Calculated properties

ordered Ge0.25Si0.75 in #12 | GFN1-xTB (tight binding) | volume 23 Å³ per atom
lanthanum zinc silicide (LaZnSi) in #187 | HSE06 hybrid DFT | volume 23 Å³ per atom
silver gallium aluminum oxide (Ag2GaAlO4) in #82 | PBEsol+U | volume 13 Å³ per atom
Sn4SSeTe2 in #166 | PET-OMat-S (machine-learned potential) | volume 29 Å³ per atom
1T-VS2, -1.2% [11-20] uniaxial strain | rVV10 | volume 18 Å³ per atom
cesium titanium fluoride (Cs2TiF6) in #164 | r2SCAN meta-GGA | volume 18 Å³ per atom [measured: volume 18.59 Å³/atom (295 K, diffraction)]
Au2SnSb2 in C2/m | r2SCAN meta-GGA | volume 24 Å³ per atom
Fe2P2O7 in #12 | SevenNet-l3i5 (machine-learned potential) (remark: doubtful: it relaxed to a cell whose proportions differ from the given one's by over 8%) | volume 11 Å³ per atom [measured: Fe2P2O7 (P21/c): volume 10.37 Å³/atom (296 K, diffraction)]
calcium hafnium antimonide (CaHfSb2) in #160 | MACE-MPA-0 (machine-learned potential) | volume 28 Å³ per atom
intermetallic ScCu4Cd in #216, -2.4% isotropic strain within the (110) plane | DFT (PBEsol) | volume 14 Å³ per atom
Ti3C2As in P63/mmc | r²SCAN+D3(BJ) | volume 12 Å³ per atom
titanium molybdenum silicide (TiMoSi2) in #25 | PET-OMAD-S (machine-learned potential) | volume 14 Å³ per atom
Sr2TeI2 in P-3m1, +1% biaxial strain in the (0001) plane | r²SCAN+rVV10 | volume 43 Å³ per atom
lanthanum sulfide (LaS2) in #71 | r²SCAN+SOC | volume 27 Å³ per atom [measured: LaS2 (Pnma): volume 22.93 Å³/atom (diffraction)]
intermetallic Ru2CuAl3 in #65 | optB88-vdW | volume 13 Å³ per atom
In2Ga2AsP3 in #160, under 0.5 GPa | DFT (PBEsol) | volume 23 Å³ per atom
vanadium gallium carbide (V2GaC) in #194 | HISS | volume 11 Å³ per atom
intermetallic MnCo2Sn3 in #65 | HSE06 hybrid DFT (remark: doubtful: it relaxed to a cell whose proportions differ from the given one's by over 8%) | volume 20 Å³ per atom
SrCu2O2 in I41/amd | BEEF-vdW | volume 16 Å³ per atom
ZrAl2Si in Cmcm | PET-MAD-S 1.6 (machine-learned potential) | volume 17 Å³ per atom
hexagonal close-packed Sn | BEEF-vdW | volume 29 Å³ per atom [measured: Sn (I41/amd): volume 27.05 Å³/atom (diffraction)]
TiMo4 in R-3m | r2SCAN meta-GGA | volume 16 Å³ per atom
intermetallic NbTiMo4 in #65 | DFT (PBEsol) | volume 16 Å³ per atom
strontium silver fluoride (SrAgF4) in #140 | r²SCAN+SOC | volume 15 Å³ per atom
SrScAu2Ga2 in P-3m1 | WC | volume 21 Å³ per atom
intermetallic Mo3Cu in #10 | HSE12s | volume 15 Å³ per atom
MgHgSeTe in #8 | HSE06 hybrid DFT | volume 31 Å³ per atom
intermetallic SrNiCu2 in #160 | PET-OMat-S (machine-learned potential) | volume 19 Å³ per atom
CdSbP in #5 | DFT (PBEsol) | volume 26 Å³ per atom
intermetallic AgCu2 in #71 | MACE-MPA-0 (machine-learned potential) | volume 14 Å³ per atom
Hg2Ge2N3As in #5 | DFT-LDA | volume 16 Å³ per atom
LaSc2H3At6 in #8 | DFT-LDA | volume 26 Å³ per atom